DFT results

At the r²SCAN level, SnSi3C2Ge2 (Pm) shows a volume of 16.6 Å³/atom.
According to r²SCAN, chalcopyrite zinc germanium arsenide ((001)-plane biaxial strain: +4.5%) has a volume of 23.6 Å³/atom. Measurements on unstrained ZnGeAs2 (I-42d) find a volume of 22.40 Å³/atom (diffraction).
At the GGA-PBEsol level, BaCaMg4Bi4 (P2/m) shows a volume of 31.6 Å³/atom.
According to MACE-MPA-0 (machine-learned potential), Ti2GaAl (P4/mmm) (+3% [110] uniaxial strain) has a volume of 16.1 Å³/atom.
At the GFN1-xTB (tight binding) level, SnSi4C5 (I-4m2) (+1.5% biaxial strain in the (100) plane) shows a volume of 11.9 Å³/atom.
At the GGA-PBEsol level, FeMnCdPb (P4mm) shows a volume of 17.4 Å³/atom.
According to r²SCAN, potassium hexachlorotungstate(IV) (Fm-3m) has a volume of 25.9 Å³/atom.
At the PET-MAD-S 1.6 (machine-learned potential) level, Hf3ZrO8 (I-42m) (+2% [001] uniaxial strain) shows a volume of 11.3 Å³/atom.
At the GGA-PBE level, PdPt2Ni (Pmmm) (-2.4% [010] uniaxial strain) shows a volume of 14.4 Å³/atom.
At the GGA-PBE level, InGa2PAs2 (P3m1) shows a volume of 24.6 Å³/atom.
According to rev-vdW-DF2, tellurium-I has a volume of 33.5 Å³/atom. In experiments on Te (P3221), the volume is 34.00 Å³/atom (diffraction).
At the GGA-PBEsol level, Pt2CuAl (P4/mmm) shows a volume of 13.6 Å³/atom.